Simulation summary

MACE-MPA-0 (machine-learned potential) gives rhombohedral Ag2PbMo2O8 in R-3m a shear modulus (Hill average) of 12.60 GPa, a Young's modulus (Hill average) of 35.33 GPa, an elastic constant C11 of 71.08 GPa, an elastic constant C12 of 48.60 GPa, an elastic constant C13 of 48.39 GPa and an elastic constant C33 of 124.5 GPa.

r2SCAN+rVV10 gives cubic W3Pb in Pm-3n (+1% equibiaxial strain in (111)) a volume of 17 Å³/atom.

DFT-LDA predicts that SnGe2SiTe8 in P-4 has a formation energy of 0.0 eV/atom.

r2SCAN meta-GGA predicts that orthorhombic Zr2WRu3Si3 in Amm2 (-1.5% equibiaxial strain in (001)) has a computed band gap of 0.0 eV.

OFR2 predicts that rhombohedral Cu3Se2 in R32 (at a pressure of 4 GPa) has a density of states within about 0.2 eV of the Fermi level of 0.845 states/eV per atom.

Experiment gives unstrained MnCo2Ge (Fm-3m) an ordered moment of 3.25 μB (for Mn, XMCD). r2SCAN meta-GGA predicts that L21 MnCo2Ge (+1.6% equibiaxial strain in (001)) has a density of states within about 0.2 eV of the Fermi level of 0.336 states/eV per atom, a mean Fermi velocity of 5.234 10⁵ m/s, a spin polarisation near the Fermi level of 72.37 %, a largest spin moment on one atom of 3.281 μB, an energy relative to the unstrained cell of 5.054 meV/atom and a mean in-plane stress, positive in tension of 4.454 GPa.

SevenNet-0 (machine-learned potential) predicts that tetragonal YCr4C4 in I4/m (remark: without LO-TO splitting) has a highest zone-center phonon frequency of 659 cm-1.

When unstrained Li3TaO4 (C2/c) is measured, the volume is 9.43 Å³/atom (293 K, diffraction). MACE-MPA-0 (machine-learned potential) predicts that β-Li3TaO4 in C2/c (+2% uniaxial strain along [001]) has a volume of 10 Å³/atom.

r2SCAN+rVV10 gives triclinic CH8N4O4Te in P-1 (+2% equibiaxial strain in (100)) a computed smallest direct gap of 3.357 eV.

In the lab, unstrained ZnIn2Se4 (I-4) shows a volume of 26.60 Å³/atom (diffraction). rev-vdW-DF2 gives rhombohedral ZnIn2Se4 in R3m (+3% equibiaxial strain in (0001)) a volume of 28 Å³/atom.

GGA-PBEsol predicts that In3Ga2P4As in I-4m2 has a formation energy of -0.2 eV/atom.

evGW@r2SCAN gives monoclinic Mg2Zn4Se5Te in Cm (-1% equibiaxial strain in (100)) a computed smallest direct gap of 2.778 eV.